Simulation summary

We ran DFT (r2SCAN) on MnSn3Te4 (Pm-3m, #221) and found that its net spin moment is 0.00 Bohr magnetons per atom.
We ran DFT (PBE) on Pb2MgF6 (P-3m1, #164) and found that its computed bandgap energy is 4.56 eV.
When Hf3ZrO8 (P-42m, #111) is calculated with DFT (PBEsol), the min. optical phonon freq. at Γ (imag. as negative) is 82.98 1/cm, the ⟨ε_∞⟩ is 5.251, the n_avg (long-wavelength limit, mean over directions) is 2.292 and the birefringence Δn (n_e − n_o) is -0.109.
When rock-salt scandium nitride (Fm-3m, #225) is calculated with DFT (PBEsol), the cell volume per atom is 11.1 A^3/atom. Measurements on ScN (Fm-3m) find a volume of 10.94 Å³/atom (diffraction).
We ran DFT (PBEsol) on Ba2ZrSnO6 (P4/mmm, #123) (remark: doubtful) and found that its directionally averaged hole effective mass (harmonic mean) is 1.324 m0.
We ran DFT (PBEsol) on PtCu3Al6 (Pm, #6) (+1% strain applied along the [001] axis) and found that its DOS near E_F (about ±0.2 eV) is 0.271 states/eV per atom, its strain energy is 0.604 meV/atom and its longitudinal stress in uniaxial tension (+) or compression (−) is 1.437 GPa.
We ran Stillinger-Weber (force field) on CdZn4S5 (R3m) and found that its cell volume per atom is 20.7 A^3/atom.
We ran PBE+D3(BJ) on Al2NP (P-6m2) and found that its electron band mass is 0.13 m0.
We ran HSE06@PBE on Cs2BaSnI6 (P4/m, #83) (cell parameters taken from Cs2PbSnI6) and found that its computed lowest direct band-gap energy E_dir is 2.059 eV.
We ran DFT (PBE) on copper chromite (CuCr2O4) (Fd-3m, #227) and found that its a-axis lattice constant is 8.371 Å, its ρ is 5.243 g/cc and its average nearest-neighbour interatomic distance is 1.988 Å. Experiment gives CuCr2O4 (Fd-3m) a = 8.35 Å (spinel). Experiment gives CuCr2O4 (tetragonal spinel, I41/amd) a density of 5.4 g/cm³.
We ran DFT (PBE) on Fe4PtNi3 (Cmmm) (+1% uniaxial strain along [010]) and found that its first-shell Pt bond distance (max.) is 2.605 Å and its strain averaged over the two transverse directions is -0.315 %.
When TiSiC2 (R3m, #160) is calculated with PET-OMat-S (machine-learned potential), the c44 is 30.06 GPa and the Poisson's ratio from the Hill-averaged bulk and shear moduli is 0.329.